Formula	Space group	Case	expt.	Theory	Remark	Result
PtHfGe	P-62m	-	-	PET-MAD-S 1.6 (machine-learned potential)	-	atomic volume 17.0 Å³ per atom
Ir2CuNi	I-4m2	-	-	DFT (PBEsol)	without LO-TO splitting	maximum zone-center phonon frequency (no LO-TO splitting) 245 1/cm
B4 MgSe	-	[11-20] axis strained uniaxially by +1.5%	-	PBEsol on HSE06 bands+SOC	-	one-third of the trace of the electron mobility tensor at 300 K 287.5 cm2/V·s; longitudinal electron mobility (parallel to stress, 300 K) 300.5 cm2/V·s; average electron mobility perpendicular to the stress at 300 K 281.0 cm2/V·s; direction-averaged hole drift mobility at 300 K 21.73 cm2/V·s; 300 K mobility of holes in the loading direction 11.70 cm2/V·s; mean hole mobility transverse to the applied stress at 300 K 26.74 cm2/V·s
InGaAlP3	Imm2	-	-	DFT (PBEsol)	doubtful	electron effective mass 0.17 m_e
pyrochlore Ti2Lu2O7	-	+1% equibiaxial strain in (001)	-	r2SCAN meta-GGA	-	elastic strain energy 2.943 meV/atom; direction-averaged in-plane stress σ_ip (positive for tension) 4.097 GPa
Cd3HgSe4	Cm	-	-	DFT (PBEsol)	-	maximum zone-centre phonon frequency ω_max of the modelled cell 182.6 1/cm; energy relative to the composition-weighted average of CdSe and HgSe in their P63mc forms 2.683 meV/atom
moncheite (PtTe2)	-	-	volume 24.43 Å³/atom (diffraction)	r²SCAN+SOC	-	atomic volume 26.3 Å³ per atom
Sn7Pd5	I4mm	-	-	SevenNet-l3i5 (machine-learned potential)	-	lowest optical phonon frequency at Γ (imaginary shown as negative) 33.58 1/cm
Cu4Lu4O4SSe3	P4mm	using the La4Cu4O4SSe3 cell parameters	-	TASK	-	calculated minimum vertical band gap 1.751 eV
Mg2NaRbAs2	P4mm	-	-	r2SCAN meta-GGA	-	atomic volume 26.9 Å³ per atom
TiSnS2Se2	P3m1	-	-	HSE06 hybrid DFT	-	calculated electronic band gap 0.74 eV
FeS	P4/nmm	[100] axis strained uniaxially by +2%	-	HISS	-	mean density of states in a window of roughly ±0.2 eV centred on E_F 0.286 states/eV per atom; average Fermi velocity 4.894 10⁵ m/s